First-principles data

Compound & Space group & System & Functional & Remark & Result & experiment \\
\hline
hexagonal intermetallic Zr$_3$Rh$_2$NiGa$_3$ & P$\bar{6}$2m & - & HSE06 & - & E$_f$ -0.93 eV per atom & - \\
monoclinic tin tetrahydride & C2/c & 8 GPa & DD-r²SCANH & - & theoretical E$_g$^dir 5.458 eV & - \\
orthorhombic zinc cadmium telluride (ZnCdTe$_2$) & Pmc2$_1$ & - & PBEsol & - & wavenumber of the lowest-lying optical phonon at the Brillouin zone centre (negative if imaginary) 29.62 cm⁻¹; directionally averaged lattice thermal conductivity κ$_L$ at 300 K 5.415 W/mK; Tr(κ$_L$)/3 at 300 K with zero isotopic mass variance 5.515 W/mK & Cd0.5Zn0.5Te (alloy, F-43m): thermal conductivity = 2.473 W/(m K) (295 K, photopyroelectric diffusivity and effusivity) \\
tetragonal intermetallic Mg$_3$Cu$_4$Al & P4/mmm & - & r²SCAN & - & E$_f$ -0.11 eV per atom & - \\
orthorhombic S$_2$Sc$_2$Te & Immm & (100)-plane biaxial strain: +1.5% & r²SCAN & - & ε$_s$ 19.9 & - \\
MoSi2-type Zr2Pd & I4/mmm & - & r²SCAN-L & - & near-Fermi-level density of states (DOS, window half-width ≈ 0.2 eV) 0.718 states/eV per atom; average v$_F$ 3.995 10⁵ m/s & - \\
MgNi5 & Cmmm & - & optB88-vdW & - & magnetic moment per atom 0.31 Bohr magnetons per atom & - \\
BeCdGe2As4 & I-4 & - & PBEsol & - & c$_{13}$ 49.56 GPa; c$_{33}$ 103.9 GPa; c$_{44}$ 49.15 GPa; Hill-averaged Poisson ratio 0.261; polycrystalline longitudinal sound velocity 4.730 km/s; aggregate shear-wave velocity V$_S$ 2.690 km/s & - \\
BaCaTe2 & P4/mmm & - & PBEsol+D3(BJ) & - & theoretical energy gap 1.23 eV & - \\
rhombohedral zirconium platinum silicide (ZrPtSi$_2$) & R$\bar{3}$m & - & PBEsol & - & c$_{13}$ 123.3 GPa; c$_{33}$ 168.5 GPa; c$_{44}$ 72.18 GPa; directionally averaged bare plasma frequency 3.870 eV; free-carrier plasma energy in the ab plane 3.709 eV; intraband plasma energy for polarisation parallel to the c axis 4.173 eV & - \\
tetragonal AsCa$_4$Ge & P4/mmm & - & BEEF-vdW & without LO-TO splitting & maximum zone-center phonon frequency (no LO-TO splitting) 197 cm⁻¹ & - \\
tetragonal intermetallic LuScZnIn & I4/mmm & (110)-plane biaxial strain: +1.5% & PET-MAD-S 1.6 (machine-learned potential) & - & wavenumber of the lowest-lying optical phonon at the Brillouin zone centre (negative if imaginary) 66.87 cm⁻¹ & - \\
Cd2HgBe2Se5 & R3m & - & PBEsol & - & wavenumber of the lowest-lying optical phonon at the Brillouin zone centre (negative if imaginary) 21.81 cm⁻¹ & - \\
Ta2NbW3C4 & Pm & - & r²SCAN & - & theoretical energy gap 0.00 eV & - \\
monoclinic intermetallic Mg$_6$NbV$_2$Pb$_3$ & C2/m & - & MACE-MPA-0 (machine-learned potential) & - & bulk modulus B$_0$ 55 GPa & - \\
trigonal Mo$_3$S$_6$Te$_2$Ti & P3m1 & - & LDA & - & volume per atom 18.9 Å3/atom & - \\
orthorhombic intermetallic Au$_5$ZnAl$_2$ & Cmmm & - & r²SCAN & - & ρ$_{calc}$ 14.03 g/cc; nearest-neighbor distance averaged over all atoms 2.714 Å; cell length a 6.996 Å; lattice parameter b 8.592 Å; c 4.348 Å; ⟨d⟩ from the Au site to its 12 NNs 2.878 Å & - \\
orthorhombic intermetallic TiIr & Cmmm & (001)-plane biaxial strain: -0.75% & HSE06 & without LO-TO splitting & maximum zone-center phonon frequency (no LO-TO splitting) 334 cm⁻¹ & - \\
tetragonal cadmium yttrium tin nitride (Cd$_2$YSnN) & P4/mmm & - & PBEsol & without LO-TO splitting & maximum zone-center phonon frequency (no LO-TO splitting) 351 cm⁻¹ & - \\
orthorhombic calcium tin oxide & Pnma & - & r²SCAN & - & cell length a 5.684 Å; lattice parameter b 7.894 Å; c 5.513 Å; ρ$_{calc}$ 5.552 g/cc; nearest-neighbor distance averaged over all atoms 2.116 Å & a = 5.681, b = 7.906, c = 5.532 Å (diffraction, on the paper's own axes), density = 5.572 g/cm³ (perovskite type, X-ray cell volume) \\
orthorhombic cadmium orthostannate & - & (100)-plane biaxial strain: +2.4% & r²SCAN+SOC & - & E(ε) − E(0) 10.65 meV per atom; average of the two in-plane principal stresses (tension taken as positive) 5.398 GPa & - \\
TiVSi2 & P2/m & - & LAK & - & near-Fermi-level density of states (DOS, window half-width ≈ 0.2 eV) 0.615 states/eV per atom; average v$_F$ 3.856 10⁵ m/s & - \\
rhombohedral rubidium cesium bromide (RbCsBr$_2$) & R$\bar{3}$m & - & LDA & - & E$_f$ -2.01 eV per atom & - \\
t-hafnium dioxide & - & (100)-plane biaxial strain: +2.4% & r²SCAN & - & theoretical energy gap 5.19 eV & unstrained HfO2 (phase not stated): band gap = 5.68 eV (approximate value) \\
trigonal Cd$_5$MgS$_5$Se & P3m1 & - & r²SCAN & doubtful & c-axis lattice thermal conductivity at 300 K 7.098 W/mK & - \\
Bi2Se5 & C2/m & - & SOGGA11 & - & theoretical energy gap 0.00 eV & - \\
tetragonal intermetallic Mg$_2$ScSn & P4/mmm & 4 GPa & HISS & - & wavenumber of the lowest-lying optical phonon at the Brillouin zone centre (negative if imaginary) 160.6 cm⁻¹ & - \\
tetragonal AsLaRu$_2$Si & I4mm & (001)-plane biaxial strain: -0.5% & MS-B86bl & - & volume per atom 17.9 Å3/atom & - \\
monoclinic Cd$_2$Pb$_2$S$_3$Te & Cm & uniaxial strain ∥ [010]: +1.6% & LDA & doubtful: it relaxed to a cell whose proportions differ from the given one's by over 8% & E(ε) − E(0) 1.268 meV per atom; applied uniaxial stress (σ > 0 for tension) 1.079 GPa & - \\
trigonal antimony tritelluride & P$\bar{3}$m1 & - & HSE06+D3 & - & volume per atom 33.1 Å3/atom & Sb2Te3 (R-3m): volume = 31.97 Å³/atom (302 K, diffraction) \\
tetragonal Au$_2$GeMgO$_4$ & I$\bar{4}$ & with the lattice vectors of MgAg$_2$GeO$_4$ & MACE-MPA-0 (machine-learned potential) & without LO-TO splitting & maximum zone-center phonon frequency (no LO-TO splitting) 695 cm⁻¹ & - \\
TiPtNiZn & I-4m2 & -0.75% uniaxial strain along [100] & HSE06 & - & wavenumber of the lowest-lying optical phonon at the Brillouin zone centre (negative if imaginary) 139.3 cm⁻¹ & - \\